Formula; Space group; Case; lab value; Functional; Remark; Result
chalcostibite copper antimony disulfide; -; [010] axis strained uniaxially by -2.4%; -; r²SCAN; -; "elastic strain energy 3.303 meV/atom; uniaxial normal stress (compression negative) -2.076 GPa"
MgBi2N; P63/mmc, no. 194; -; -; SevenNet-0 (machine-learned potential); -; K0 58 GPa
SiSSe; P21/c, no. 14; [001] axis strained uniaxially by +1%; -; r2SCAN+D3(BJ); -; conduction-band effective mass 0.73 m₀
Ni2FeGaN; P4/mmm; -; -; GGA-PBEsol; -; lowest zone-centre optic mode frequency (negative when imaginary) 75.25 cm^-1
FeWP2; P63/mmc, no. 194; -; -; HSE; -; calculated electronic band gap 0.00 eV
FeAg2CuO4; P2/m; -; -; GGA-PBEsol; -; E_form -0.72 eV per atom
Hf5Sb4; I4/m, no. 87; -; -; mBEEF; doubtful: it includes the strain energy of another functional's geometry; E_form -0.45 eV per atom
Sc2Ni9Ga; P4/mmm, no. 123; -1.2% (001) biaxial strain; -; LDA; -; "N(E) within ~0.4 eV of EF 0.992 states/eV per atom; spin polarization P close to the Fermi level -8.42 %; largest on-site spin moment 0.152 Bohr magnetons"
Ba2SnGeO6; P4/mmm, no. 123; +1.2% (001) biaxial strain; -; MACE-MPA-0 (machine-learned potential); -; cell volume per atom 13.9 Å^3/atom
Ru3Co4Ga; P4/mmm; -; -; r²SCAN; -; N(E) within ~0.2 eV of EF 1.227 states/eV per atom
TiPtO4; Cmmm; -; -; rev-vdW-DF2; without LO-TO splitting; top zone-centre optical mode 756 cm^-1
RuBi2AlO6; R-3, no. 148; -; -; GGA-PBEsol; -; cell volume per atom 11.5 Å^3/atom
Rh4CuZnGa2; I4mm, no. 107; -; -; GGA-PBEsol; -; "N(E) within ~0.4 eV of EF 0.623 states/eV per atom; ΔE relative to the P4/mmm ordered structure (100% unlike pairs) 15.72 meV/atom"
BaNi2Zn3; Cmcm, no. 63; +3.38% [001]/[010] shear strain; -; WC; -; N(E) within ~0.4 eV of EF 0.583 states/eV per atom
Zr4Cu; C2/m; -; -; r²SCAN; -; E_form -0.03 eV per atom
indium sulfide; R-3c, no. 167; -; volume 21.83 Å³/atom (diffraction); PET-OMAD-S (machine-learned potential); -; cell volume per atom 22.0 Å^3/atom
Ti4MnAg3; P4/mmm; -; -; r2SCAN+rVV10; -; magnetic moment per atom 0.30 Bohr magnetons per atom
ZrSn2S3Se3; R3; -; -; rev-vdW-DF2; -; cell volume per atom 24.9 Å^3/atom
Si5C; P2/m; -2.25% biaxial strain in the (001) plane; -; PET-OMAD-S (machine-learned potential); -; cell volume per atom 15.7 Å^3/atom
Ca3La3As2PS3; Cm, no. 8; constrained to the Ca3Y3As2PS3 lattice; -; GGA-PBEsol; doubtful: the gap is so narrow that the bands may be crossed or inverted; calculated electronic band gap 0.14 eV
NiCu4; I4/mmm, no. 139; -; -; GGA-PBEsol; -; E_form 0.01 eV per atom
ordered NbS0.5Se1.5; P3m1, no. 156; -; -; LDA; -; cell volume per atom 20.1 Å^3/atom
Ru2CuAl4; R-3m, no. 166; -; -; SevenNet-0 (machine-learned potential); -; E_form -0.52 eV per atom
tungsten; Pm-3n, no. 223; [110] axis strained uniaxially by -0.5%; unstrained W (Pm-3n): volume 16.42 Å³/atom (diffraction); spline MEAM (force field); -; cell volume per atom 15.9 Å^3/atom